crystal  space group  measured  functional  result
Ni2Si (dinickel silicide)  No. 62  formation enthalpy = -34.1 kcal/mol, or -0.493 eV/atom (orthorhombic, 298 K)  RPBE  ΔE_f -0.52 eV/atom
D022 niobium trialuminide  -  -  r2SCAN  crystal cohesive energy 4.79 eV/atom
AgBiP2Se6  No. 148  smallest direct gap = 1.67 eV (at 20 K, by thermoreflectance, on a thin flake)  r2SCAN0  calculated lowest direct bandgap 3.13 eV
CuP2 (copper diphosphide)  No. 14  volume = 16.14 Å³/atom (diffraction)  AM05  atomic volume 15.6 Å3/atom